PdPt₇GeSi₇ (space group Pm), +0.75% uniaxial strain along [001]; SevenNet-0 (machine-learned potential); energy relative to the unstrained structure: 0.205 meV/atom; longitudinal stress in uniaxial tension (+) or compression (−): 0.615 GPa
Lu (space group Fm-3m); DFT (PBEsol); electronic DOS in a window of about ±0.2 eV centered on the Fermi energy: 1.371 states/eV per atom; mean Fermi velocity ⟨v_F⟩: 3.699 10⁵ m/s; G_H: 28.85 GPa; polycrystalline Young's modulus (Hill): 71.90 GPa; elastic stiffness c11: 74.82 GPa; elastic stiffness c12: 33.44 GPa [expt.: Lu (P63/mmc): shear modulus = 27.2 GPa (single crystal, Hill average of measured single-crystal constants); Lu (hcp, P63/mmc): Young's modulus = 68.6 GPa (300 K)]
RbO₃Cl (space group R3m); HSE06@PBE; theoretical direct band gap: 7.051 eV
Hg₂PBr (space group R3m); SevenNet-l3i5 (machine-learned potential); compression modulus: 11 GPa
GaCu₃Ni₃Ta (space group Pmmm), -2.4% uniaxial strain along [100], other dimensions held; DFT (PBEsol) (remark: doubtful); longitudinal stress in uniaxial tension (+) or compression (−): -6.475 GPa
cubic calcium tin oxide; GW (G0W0 from PBE); theoretical direct band gap: 4.995 eV
SnSiO₄ (space group P2); HSE03; theoretical electronic band gap: 4.1 eV
CeSb (space group Fm-3m), +1% biaxial strain in the (001) plane; DFT (PBEsol) (remark: doubtful); electronic DOS in a window of about ±0.2 eV centered on the Fermi energy: 3.343 states/eV per atom; spin polarisation in the vicinity of the Fermi level: 87.58 %
In₈Te₃Se₃S₂ (space group Pm); rSCAN (remark: doubtful: it includes the strain energy of another functional's geometry); formation enthalpy: -0.6 eV atom⁻¹
AlAgSeTe (space group Cc); DFT (PBE); shortest Ag–X distance (X in the first shell): 2.694 Å; largest Ag–ligand distance in the first coordination shell: 2.803 Å
CrKCs₂F₇ (space group P4/mbm); r2SCAN meta-GGA; maximum local spin moment: 1.950 μ_B
niobium diselenide (NbSe₂), freestanding sheet; MS2; lowest Γ-point phonon frequency excluding acoustic modes (imaginary reported as negative): 147.7 cm-1
tetragonal barium titanium oxide, +2% uniaxial strain along [100]; DFT (PBEsol); lowest Γ-point phonon frequency excluding acoustic modes (imaginary reported as negative): -221.2 cm-1
Ga2NAs (space group P3m1); PET-OMAD-S (machine-learned potential); volume: 17 A^3/atom
CuRh (space group Cmmm), at 6 GPa; WC; electronic DOS in a window of about ±0.2 eV centered on the Fermi energy: 1.223 states/eV per atom; mean Fermi velocity ⟨v_F⟩: 3.556 10⁵ m/s
SnSTe, freestanding sheet, on the lattice of MoSTe; HSE06 hybrid DFT (remark: doubtful: this k-mesh is coarse for a metal); work function φ: 6.5 eV
A-type yttrium(III) oxide (space group P3̄m1), +3% biaxial strain in the (11-20) plane, other dimensions held; DFT (PBEsol); mean NN distance: 2.290 Å; shortest Y–X distance (X in the first shell): 2.217 Å; largest Y–ligand distance in the first coordination shell: 2.654 Å
NiTi₃Si₄ (space group Pm); RPBE; theoretical electronic band gap: 0.0 eV
Cu2GaAlO4 (space group P2/m), at 7.5 GPa; MACE-MPA-0+D3(BJ) (machine-learned potential); volume: 10 A^3/atom
L10 HgPt; DFT (PBE); theoretical density: 18.09 g/cm^3; mean NN distance: 2.917 Å; lattice parameter a: 3.029 Å; length of lattice vector c: 3.959 Å; average nearest-neighbor distance at the 12-coordinate Pt site: 2.954 Å [expt.: a = 2.971, c = 3.825 Å (diffraction)]
Li4CuF5 (space group R-3m); PET-MAD-S 1.6 (machine-learned potential) (remark: without LO-TO splitting); ω_max(Γ): 616 cm-1
Sr2LaRuO6 (space group R-3); r2SCAN meta-GGA (remark: not the ground state); CBM effective mass: 0.89 m_0
indium monosulfide (InS) (space group R3m); optB88-vdW; G_H: 16.48 GPa; polycrystalline Young's modulus (Hill): 41.81 GPa; elastic stiffness c11: 72.76 GPa; elastic stiffness c12: 23.98 GPa; elastic stiffness c13: 14.79 GPa
TiHfN₂ (space group P6̄m2); r2SCAN meta-GGA (remark: doubtful); mean Fermi velocity ⟨v_F⟩: 4.120 10⁵ m/s